Computed values

We ran GGA-PBEsol on hcp Zn and found that its lattice constant a is 2.592 Å, its density is 7.619 g/cm³, its mean distance to the nearest neighbour is 2.592 Å and its shortest distance from Zn to its first shell of neighbours is 2.592 Å. In experiments on it, a = 2.665, c = 4.947 Å (hcp, 298 K) and the density is 7.14 g/cm³ (hcp, 293 K).
We ran RPBE on hcp Y [P63/mmc] and found that its resistivity times mean free path, ρλ (in the basal plane) is 15.86 10⁻¹⁶ Ω m² and its resistivity times mean free path, ρλ (along c) is 6.572 10⁻¹⁶ Ω m².
We ran EAM (force field) on tetragonal AlAg2Ti [P4mm, No. 99] (remark: without LO-TO splitting) and found that its top optical phonon is 260 cm⁻¹.
We ran PW91 on tetragonal Ta3W [P4/mmm, No. 123] and found that its volume is 17.7 Å³ per atom.
When hexagonal AlW2N [P6_3/mmc, No. 194] is calculated with r2SCAN meta-GGA, the volume is 12.8 Å³ per atom.
When periclase (MgO) is calculated with PBE+D4, the hole mass (harmonic mean over directions) is 0.855 m_e.
We ran PW91 on orthorhombic Li2NaF3 [Immm, No. 71] and found that its theoretical band gap is 7.66 eV.
When B1 RbCl is calculated with GW (G0W0 from LDA), the theoretical smallest direct gap is 7.829 eV. Measurements on it find a band gap of 8.3 eV.
When hexagonal ordered Si0.5Ge0.5 [P-6m2, No. 187] is calculated with GGA-PBE, the mean electron mass is 0.40 electron masses.
When orthorhombic FeSe2 ([001] axis strained by +2%, remaining dimensions unchanged) is calculated with GGA-PBEsol, the theoretical smallest direct gap is 0.903 eV.
We ran vdW-DF-C09 on HfSiC2 [P-4m2] (-0.75% biaxial strain in the (001) plane) and found that its volume is 13.1 Å³ per atom.
We ran GGA-PBEsol on tetragonal YGaN2 [P-4m2, No. 115] and found that its bulk modulus is 137 GPa.
We ran DFT-LDA on Al2SbP [R-3m] (remark: without LO-TO splitting) and found that its top optical phonon is 310 cm⁻¹.
We ran r2SCAN meta-GGA on wurtzite ZnS (biaxially strained by -2% in the (11-20) plane) and found that its theoretical smallest direct gap is 2.959 eV. Experimentally, unstrained ZnS (2H, P63mc) has a band gap of 3.91 eV (2 K, gap at Gamma).
We ran GGA-PBEsol on hexagonal GaN (biaxially strained by -2% in the (0001) plane) and found that its lattice constant a is 3.119 Å, its lattice constant c is 5.239 Å, its density is 6.300 g/cm³, its mean distance to the nearest neighbour is 1.923 Å, its shortest distance from Ga to its first shell of neighbours is 1.923 Å and its longest distance from Ga to its first shell of neighbours is 1.945 Å. When unstrained GaN (P63mc) is measured, a = 3.189, c = 5.186 Å (300 K). When unstrained GaN (wurtzite, P63mc) is measured, the density is 6.1 g/cm³ (300 K).
We ran r2SCAN meta-GGA on L12 TaCo3 [Pm-3m] (+1% uniaxial strain along [001]) and found that its theoretical band gap is 0.00 eV.
We ran GGA-PBEsol on zinc-blende GaP and found that its volume is 20.1 Å³ per atom. When it is measured, the volume is 20.24 Å³/atom (diffraction).
When tetragonal AlBN2 [P-4m2, No. 115] (biaxially strained by +1.5% in the (001) plane) is calculated with GGA-PBEsol, the strain normal to the (001) plane is -1.028 %.
When cubic AlZr3 [Pm-3m, No. 221] (pressurized to 4 GPa) is calculated with r2SCAN meta-GGA, the resistivity at 300 K is 33.4 μΩ cm. In experiments on AlZr3 (Pm-3m) at ambient pressure, the resistivity is 93 μΩ cm (293 K).
We ran HSE03 on zinc-blende GaAs [F-43m] (+2.4% biaxial strain in the (001) plane) and found that its theoretical band gap is 0.85 eV. As measured, unstrained GaAs (F-43m) has a band gap of 1.43 eV (bulk).
When trigonal Zn2CaSb2 [P-3m1, No. 164] is calculated with GGA-PBEsol, the volume is 24.8 Å³ per atom. When Zn2CaSb2 (P-3m1) is measured, the volume is 25.50 Å³/atom (diffraction).
We ran GGA-PBEsol on cubic Rb2Se (biaxially strained by -0.75% in the (001) plane) and found that its bulk modulus is 16 GPa.
We ran GGA-PBEsol on trigonal ordered Sc0.5In0.5N [P3m1, No. 156] and found that its elastic constant C33 is 156.7 GPa, its elastic constant C44 is 48.53 GPa, its Poisson's ratio (Hill average) is 0.349, its longitudinal speed of sound in a polycrystal is 6.179 km/s, its transverse speed of sound in a polycrystal is 2.978 km/s and its elastic Debye temperature is 406.2 K.
We ran r2SCAN meta-GGA on vacancy-ordered double perovskite PtCs2Br6 [Fm-3m, No. 225] and found that its volume is 35.0 Å³ per atom.